Crystal  Symmetry  Case  Functional  Remark  Result  experiment
L12 Ir3Ti  Pm-3m  -  Ziman's formula (on r2SCAN's electron-phonon coupling, with PBEsol's spin-orbit correction)  -  phonon-limited TCR at 300 K (r2SCAN, including any SOC correction) 0.365 % per K  -
tetragonal GeV3O9  P4212  -  r2SCAN+U  -  volumetric mass density 3.59 g/cm^3; E_compound − E_competing phases 77 meV/atom  -
RbAu3Al4  P4/mmm  -  DFT-r2SCAN  -  atomic volume 22.4 Å³ per atom  -
tetragonal AlGaAs2  P-4m2  temperature: 300  Boltzmann equation in PET-MAD, on a structure that the potential relaxed and DFT didn't  -  average phonon thermal conductivity at 300 K from Boltzmann transport with an ML potential 39.93 W/mK; lattice thermal conductivity along the most conductive direction at 300 K from the Boltzmann transport equation with a machine-learned potential 41.53 W/mK; min. principal κL (300 K, BTE, MLIP) 36.74 W/mK; lattice thermal conductivity anisotropy ratio κ_max/κ_min at 300 K (BTE, machine-learned potential) 1.13; κL,avg (300 K, isotopically pure, BTE, MLIP) 40.64 W/mK; average fractional linewidth Γ/ω at T = 300 K from the phonon BTE with an ML potential 0.40 %  Al0.5Ga0.5As (alloy, F-43m): thermal conductivity 11 W/(m K) (alloy)
trigonal V2CsI6  P-31m  -  DFT-r2SCAN  the magnetic order is undecided  site magnetic moment (max.) 2.36 μB; net magnetization 0.14 T; abs(P(EF)) 100 %; energy by which FM order is favored over the best competing order 0.0 meV per magnetic atom  -
tetragonal SnMgAg2Te4  I-42m  -  DFT-r2SCAN  -  atomic volume 33.6 Å³ per atom  -
Pd8Au2Al  C2/m  -  a learned potential, harmonic, on a structure that the potential relaxed and DFT didn't  -  wavenumber of the lowest-lying q = 0 optical phonon computed with an ML potential (negative for an unstable mode) 79 1/cm; maximum phonon frequency at Γ from a machine-learned interatomic potential (no NAC) 233 1/cm; MLIP-predicted frequency of the softest cell-doubling mode (negative for an unstable mode) 27 1/cm; wavenumber of the largest imaginary mode from a machine-learned force field (written as negative, 0 if absent) 0 1/cm; highest phonon frequency from a machine-learned interatomic potential 240 1/cm; MLIP-predicted mean phonon wavenumber 147 1/cm  -
cubic AlInCs2F6  Fm-3m  -  DFT-HSE06  -  frequency of the highest optical mode at Γ calculated with the HSE06 hybrid functional, neglecting LO–TO splitting 520 1/cm; Raman scattering efficiency of the strongest peak above 50 cm⁻¹ (HSE06) 30.8 10⁻⁹ per cm and steradian; HSE06-calculated total Raman efficiency S_tot for shifts above 50 cm⁻¹ without LO lines 52.9 10⁻⁹ per cm and steradian; integrated intensity of the strongest Raman mode normalized to the total spectral area, calculated with HSE06 58 %; wavenumber of the most intense Raman band calculated with HSE06 62 1/cm  -
α-magnesium orthogermanate  -  -  r2SCAN+rVV10  -  atomic volume 10.8 Å³ per atom  Mg2GeO4 (Fd-3m): volume 10.01 Å³/atom (diffraction)
monoclinic NiMnSi2  P21/m  double counting: fixed, bands: r2scan, kelvin: 600  r2SCAN+DMFT at 600 K with a fixed double counting, paramagnetic, with an assumed rate for phonons  with mostly assumed scattering  paramagnetic ρ_DMFT(600 K) 124 micro-ohm cm  -
tetragonal strontium magnesium tungstate  I4/m  -  r2SCAN with the gap of HSE06, with independent particles  -  extinction coefficient k of the film at 365 nm 0.00; thin-film refractive index (n) at λ = 365 nm 2.22  -
tetragonal rubidium germanide  I41/acd  -  r2SCAN's bands fitted to HSE06's (with spin-orbit coupling)  -  bandgap of the input band structure (HSE06 with SOC) 1.48 eV  -
cubic Re4Ca3Ge4  I-43m  -  r2SCAN, intrinsic part, bands filled at 300 K  -  r2SCAN SHC -66 ħ/e S/cm; unconventional spin Hall conductivity (r²SCAN, spin polarisation along the spin flow) 0 ħ/e S/cm  -
monoclinic AgSbTe  C2/m  -  Boltzmann equation in r2SCAN+rVV10  -  mean relative phonon linewidth at 300 K (BTE, r2SCAN) 23.26 %  -
cubic HgMg3Te4  P-43m  -  r2SCAN+rVV10  -  lattice contribution to the thermal conductivity at 300 K, maximized over direction (Boltzmann equation, r2SCAN functional) 2.26 W/mK; κL enhancement of the isotopically pure crystal over natural abundance at 300 K in r2SCAN with van der Waals interactions 1.9 %  -
orthorhombic BaSi2  Pnma  -  DFT-r2SCAN  -  bulk modulus B 34 GPa  bulk modulus 27.94 GPa (powder, high-pressure X-ray diffraction)